[GGA-PBEsol] ZnMg2AsClI2 (space group No. 6): volume = 31 Å3/atom
[LDA] AlIrTaLi (space group No. 216), (001)-plane biaxial strain: +4.5%: volume = 15 Å3/atom
[MACE-MPA-0 (machine-learned potential)] Cu2HgSnS4 (space group I-42m), +1.5% biaxial strain in the (001) plane: volume = 22 Å3/atom
[r²SCAN] W2VC2N (space group No. 38), using the NbW2C2N cell parameters: average nearest-neighbor distance ⟨d_NN⟩ = 2.206 Å, mean V-site bond distance (CN = 6) = 2.204 Å
[rev-vdW-DF2] Sc3S2 (space group No. 166): density of electronic states g(E) within roughly 0.2 eV on either side of the Fermi level = 0.959 states/eV per atom
[r2SCAN+rVV10] Al3Rh2Ti (space group No. 123): enthalpy of formation = -0.9 eV/atom
[GFN1-xTB (tight binding)] wurtzite InP, uniaxial strain ∥ [1-100]: +1.5% (remark: without LO-TO splitting): highest phonon wavenumber at q = 0 (without LO–TO splitting) = 334 1/cm [observed: unstrained InP (zincblende, F-43m): highest zone-centre phonon 308.2 cm⁻¹ (4.2 K, quoted from earlier work)]
[EAM (force field)] AlMgPt6 (space group No. 225): volume = 15 Å3/atom